DFT results

Q: What does HSE06 give for SSbSc₄Te₃ [Cm, no. 8]?
A: The electronic density of states near the Fermi level (within about 0.4 eV) is 0.253 states/eV per atom and the energy relative to the composition-weighted average of Sc₄SbTe₄ and Sc₄SbS₄ in their C2/m forms is 20.72 meV/atom.

Q: What does PBEsol give for FePt [Pmma, no. 51]?
A: The electronic density of states near the Fermi level (within about 0.4 eV) is 0.956 states/eV per atom, the spin polarization P close to the Fermi level is -29.12 % and the highest spin magnetic moment among all atomic sites is 2.831 Bohr magnetons.
In the lab, FePt (P4/mmm) shows an ordered moment of 2.8 μB (for Fe).